{"compound": "pyrite IrTe₂", "system": "(2 1 0) face", "experiment": "IrTe2 (P-3m1): work function = 5.3 eV (single crystal, (001) face, 298 K, photoemission secondary-electron edge)", "method": "r²SCAN+rVV10", "workfunction [eV]": 4.72}
{"compound": "CsHf2Te3Se", "space_group": "R-3m", "system": "(0001) surface", "method": "r²SCAN+rVV10", "workfunction [eV]": 1.18}